In experiments on CdYCsSe3 (Cmcm), a = 4.239, b = 15.819, c = 11.064 Å (153 K, diffraction, on the paper's own axes).
Task: estimate the HSE06+D3 result for CdYCsSe₃ [Cmcm].
Answer: a-axis lattice constant 4.194 Å, cell parameter along the b axis 15.525 Å and c lattice constant 10.953 Å

Task: estimate the PBE0 result for Mn₂SrAs₂ [P3̄m1].
Answer: cell volume per atom 23.9 A^3/atom

Measurements on MnGdO3 (Pnma) find a Debye temperature of 474 K (orthorhombic, 300 K).
Q: What does revPBE+D3 give for MnGdO₃ [Pnma]?
A: The vL is 5.72 km/s, the transverse sound speed cT is 2.86 km/s and the T_Debye is 422 K.

In experiments on MnMoO4 (C2/m), the volume is 14.23 Å³/atom (diffraction).
Task: estimate the BEEF-vdW result for α-MnMoO4 [C2/m].
Answer: cell volume per atom 14.9 A^3/atom

Q: What does r2SCAN give for InPd [Pm3̄m]?
A: The atomization energy per atom is 3.82 eV per atom.

Task: estimate the LDA result for cubic ScF₃.
Answer: calculated lowest direct bandgap 6.90 eV

Task: estimate the r2SCAN+U+rVV10, corrected for spin-orbit coupling result for BiCu3O2(SeO3)2Cl [Pmmn].
Answer: formation enthalpy -0.97 eV per atom

Q: What does PBE+D3 give for Fe2Ge3 [P-4c2]?
A: The cell volume per atom is 13.3 A^3/atom.